Calculated properties

[PBE] CdHgS2 (P3m1, trigonal), biaxially strained by -1.2% in the (10-10) plane: lowest optical-branch frequency at the BZ center (negative for an imaginary mode) = 35.37 cm⁻¹
[GLLB-SC] MgZn3O4 (P-43m, cubic), under uniaxial strain of +1.5% in the [001] direction: calculated min. direct gap = 3.134 eV [experiment: Mg0.25Zn0.75O (alloy, wurtzite, P63mc): band gap 3.8 eV (film, 300 K, optical absorption)]
[PBEsol] w-indium mononitride: atomic volume = 15 A^3/atom [experiment: volume 15.39 Å³/atom (diffraction)]
[PBEsol] NaAgLu2O4 (I-4m2, tetragonal): average high-frequency dielectric constant = 4.732
[PBE] TiNbSi4 (F222), -3.6% biaxial strain in the (010) plane: near-Fermi-level density of states (DOS, window half-width ≈ 0.2 eV) = 0.267 states/eV per atom, elastic strain energy = 61.24 meV/atom, mean biaxial stress (tension positive) = -20.03 GPa
[WC] Co6Pd (C2/m, monoclinic): magnetic moment per atom = 1.5 μ_B/atom
[WC] Ba2HfZrP4 (P4mm, tetragonal) (remark: doubtful): near-Fermi-level density of states (DOS, window half-width ≈ 0.2 eV) = 0.064 states/eV per atom
[MACE-MPA-0 (machine-learned potential)] WMo2N3 (P-3m1, trigonal), under uniaxial strain of -1% in the [1-100] direction: elastic strain energy = 1.720 meV/atom, uniaxial stress (+ tensile, − compressive) = -5.598 GPa
[SevenNet-0 (machine-learned potential)] In2GeSiO7 (Cm, monoclinic): lowest optical-branch frequency at the BZ center (negative for an imaginary mode) = 94.00 cm⁻¹
[r2SCAN] Mn3Ga (Pm-3n, cubic), under uniaxial strain of +0.5% in the [111] direction (remark: doubtful): atomic volume = 15 A^3/atom
[PET-OMat-S (machine-learned potential)] Pt4SiGe3 (Pm, monoclinic) (remark: without LO-TO splitting): highest optical phonon frequency at Γ = 332 cm⁻¹
[PBE] CrNbN2 (P-6m2, hexagonal), ferromagnetic (10-11) sheets with alternating magnetization (remark: doubtful: it includes the strain energy of another functional's geometry): energy difference ΔE relative to the ferromagnetically initialised solution = -16.95 meV per Cr atom
[LDA] orthorhombic ferrous disulfide, biaxially strained by +1% in the (001) plane: unit-cell parameter a = 4.391 Å, b-axis lattice constant = 5.362 Å, c lattice constant = 3.309 Å, ρ = 5.113 g/cm^3, mean nearest-neighbour (NN) spacing = 2.201 Å, min. Fe–1NN distance = 2.201 Å [experiment: FeS2 (Pnnm): a = 4.445, b = 5.425, c = 3.386 Å (diffraction, on the paper's own axes); unstrained FeS2 (marcasite, Pnnm): density 4.9 g/cm³ (mineral specific gravity)]
[PBEsol] Sc3AlN4 (Cmmm, orthorhombic), biaxially strained by -0.8% in the (001) plane: atomic volume = 10 A^3/atom
[PBEsol] Cu2ScAlO4 (P-6m2, hexagonal), biaxially strained by +3% in the (11-20) plane: out-of-plane strain ε⊥ for the (11-20) orientation = -2.117 %
[r2SCAN] TaSn3Se8, 2D sheet, +1% equibiaxial in-plane strain (remark: doubtful): near-Fermi-level density of states (DOS, window half-width ≈ 0.2 eV) = 0.241 states/eV per atom
[SevenNet-0 (machine-learned potential)] Sc3InN4 (Pm-3m, cubic): atomic volume = 12 A^3/atom
[PET-OMAD-S (machine-learned potential)] GaAl3N4 (P-43m), +2% biaxial strain in the (001) plane: elastic strain energy = 6.904 meV/atom, mean biaxial stress (tension positive) = 4.988 GPa
[WC] Li2La (Fd-3m, cubic): near-Fermi-level density of states (DOS, window half-width ≈ 0.2 eV) = 1.369 states/eV per atom, Voigt–Reuss–Hill shear modulus = 7.03 GPa, E_Hill = 19.00 GPa, second-order elastic constant C11 = 32.82 GPa, second-order elastic constant C12 = 15.59 GPa, second-order elastic constant C44 = 6.13 GPa
[PBEsol] YSc4In2N7 (Cm, monoclinic), under uniaxial strain of +3.6% in the [010] direction: calculated min. direct gap = 0.852 eV
[PET-OMat-S (machine-learned potential)] FeCoNi2 (R-3m, rhombohedral): second-order elastic constant C44 = 76.79 GPa, νH = 0.285, polycrystalline P-wave velocity = 5.717 km s⁻¹, transverse acoustic velocity vT in polycrystalline form = 3.136 km s⁻¹, Debye temperature (elastic) = 468.1 K
[MACE-MPA-0 (machine-learned potential)] V2MnCoP2 (R3m, rhombohedral): lowest optical-branch frequency at the BZ center (negative for an imaginary mode) = 99.70 cm⁻¹
[r2SCAN] ScInN2 (P4/mmm, tetragonal): atomic volume = 12 A^3/atom
[rev-vdW-DF2] CrPC (R-3m, rhombohedral), P = 2 GPa: volume strain εV = -2.276 %